Simulation summary

GaAl₂ [I4/mmm]
functional: DFT (PBEsol)
remark: without LO-TO splitting
highest-frequency Γ mode without LO–TO splitting: 276 cm⁻¹

MgZnSSe [Pmm2], +2% uniaxial strain along [001]
functional: DFT (PBE)
remark: without LO-TO splitting
highest-frequency Γ mode without LO–TO splitting: 324 cm⁻¹

ordered PbSe₀.₅Te₀.₅ [R-3m]
functional: DFT (PBEsol)
remark: without LO-TO splitting
highest-frequency Γ mode without LO–TO splitting: 123 cm⁻¹

Al₄SbPAs₂ [Pm], -3% biaxial strain in the (001) plane
functional: DFT (r2SCAN)
remark: without LO-TO splitting
highest-frequency Γ mode without LO–TO splitting: 421 cm⁻¹

chalcopyrite CdSiAs₂, +3% biaxial strain in the (001) plane
functional: PET-OMat-S+D3(BJ) (machine-learned potential)
remark: without LO-TO splitting
highest-frequency Γ mode without LO–TO splitting: 381 cm⁻¹

CdCl₂ [R-3m], -0.75% biaxial strain in the (0001) plane
functional: DFT-LDA
remark: without LO-TO splitting
highest-frequency Γ mode without LO–TO splitting: 235 cm⁻¹

In₂AlSb₃ [P3m1]
functional: PBE+D3(BJ)
remark: without LO-TO splitting
highest-frequency Γ mode without LO–TO splitting: 309 cm⁻¹

ordered AlP₀.₅As₀.₅ [P-4m2]
functional: GFN1-xTB (tight binding)
remark: without LO-TO splitting
highest-frequency Γ mode without LO–TO splitting: 389 cm⁻¹

FeZn₃C₄ [Immm]
functional: SevenNet-0 (machine-learned potential)
remark: doubtful: it relaxed to a cell whose proportions differ from the given one's by over 8%; without LO-TO splitting
highest-frequency Γ mode without LO–TO splitting: 1498 cm⁻¹

GaBNAs [P-6m2]
functional: PBE+D3(BJ)
remark: without LO-TO splitting
highest-frequency Γ mode without LO–TO splitting: 911 cm⁻¹

ordered W₀.₅Mo₀.₅N [Pmm2]
functional: DFT-LDA
remark: without LO-TO splitting
highest-frequency Γ mode without LO–TO splitting: 595 cm⁻¹

YLiS2O8 [Amm2]
functional: MACE-MPA-0 (machine-learned potential)
remark: without LO-TO splitting
highest-frequency Γ mode without LO–TO splitting: 1130 cm⁻¹

Al₃AsSb₂ [P3m1], -1.5% biaxial strain in the (11-20) plane
functional: PET-MAD-S 1.6+D3(BJ) (machine-learned potential)
remark: without LO-TO splitting
highest-frequency Γ mode without LO–TO splitting: 372 cm⁻¹

CoNi₄Si₁₀ [I4/m]
functional: PET-OMat-S (machine-learned potential)
remark: without LO-TO splitting
highest-frequency Γ mode without LO–TO splitting: 379 cm⁻¹

BaSrNb₂O₆ [Fm-3m]
functional: DFT-LDA
remark: without LO-TO splitting
highest-frequency Γ mode without LO–TO splitting: 765 cm⁻¹

Cu3AgCl4 [P-43m]
functional: DFT (PBEsol)
remark: without LO-TO splitting
highest-frequency Γ mode without LO–TO splitting: 244 cm⁻¹

β-Ge3N4 [P63/m], -3.6% biaxial strain in the (0001) plane
functional: DFT (r2SCAN)
remark: without LO-TO splitting
highest-frequency Γ mode without LO–TO splitting: 977 cm⁻¹
experiment: unstrained Ge3N4 (Fd-3m): highest zone-centre phonon = 856 cm⁻¹ (powder, Raman spectroscopy)

ordered InP₀.₅As₀.₅ [P3m1], -1% uniaxial strain along [0001]
functional: DFT (PBEsol)
remark: without LO-TO splitting
highest-frequency Γ mode without LO–TO splitting: 304 cm⁻¹

CaZn₃O₄ [R3m]
functional: rigid-ion Morse (force field)
remark: without LO-TO splitting
highest-frequency Γ mode without LO–TO splitting: 707 cm⁻¹

MoB₄ [Immm]
functional: PET-OMat-S (machine-learned potential)
remark: without LO-TO splitting
highest-frequency Γ mode without LO–TO splitting: 824 cm⁻¹

ordered Ge₀.₅Si₀.₅O₂ [Cmmm]
functional: DFT (PBEsol)
remark: without LO-TO splitting
highest-frequency Γ mode without LO–TO splitting: 872 cm⁻¹

rock-salt InAs [Fm-3m], +1.6% biaxial strain in the (111) plane, other dimensions held
functional: DFT-LDA
remark: without LO-TO splitting
highest-frequency Γ mode without LO–TO splitting: 116 cm⁻¹
experiment: unstrained InAs (zincblende, F-43m): highest zone-centre phonon = 217.4 cm⁻¹ (300 K, polarized micro-Raman)

MgCdGa4O8 [F-43m]
functional: GFN1-xTB (tight binding)
remark: without LO-TO splitting
highest-frequency Γ mode without LO–TO splitting: 542 cm⁻¹

SnHfSi₂S₈ [Pmmm]
functional: SevenNet-0 (machine-learned potential)
remark: without LO-TO splitting
highest-frequency Γ mode without LO–TO splitting: 437 cm⁻¹

YHf₂Zr [Pmm2]
functional: PET-MAD-S 1.6 (machine-learned potential)
remark: without LO-TO splitting
highest-frequency Γ mode without LO–TO splitting: 181 cm⁻¹

pyrite-type OsS₂
functional: DFT (r2SCAN)
remark: without LO-TO splitting
highest-frequency Γ mode without LO–TO splitting: 460 cm⁻¹

MoZn₃ [Pm-3m]
functional: PET-OMat-S (machine-learned potential)
remark: without LO-TO splitting
highest-frequency Γ mode without LO–TO splitting: 233 cm⁻¹

In₂GaN₃ [Imm2]
functional: SevenNet-0 (machine-learned potential)
remark: without LO-TO splitting
highest-frequency Γ mode without LO–TO splitting: 558 cm⁻¹

AlCu2InO4 [P-3m1], -2.4% biaxial strain in the (0001) plane
functional: DFT (PBEsol)
remark: without LO-TO splitting
highest-frequency Γ mode without LO–TO splitting: 759 cm⁻¹

ZnTe [P6₄22]
functional: DFT-LDA
remark: without LO-TO splitting
highest-frequency Γ mode without LO–TO splitting: 217 cm⁻¹
experiment: ZnTe (zinc blende, F-43m): highest zone-centre phonon = 177 cm⁻¹ (single crystal, 300 K, off-resonance Raman)

K4SnS4 [P-43m]
functional: DFT (PBE)
remark: without LO-TO splitting
highest-frequency Γ mode without LO–TO splitting: 315 cm⁻¹

Sr₂PdMgO₄ [P4/mmm]
functional: SevenNet-0 (machine-learned potential)
remark: without LO-TO splitting
highest-frequency Γ mode without LO–TO splitting: 758 cm⁻¹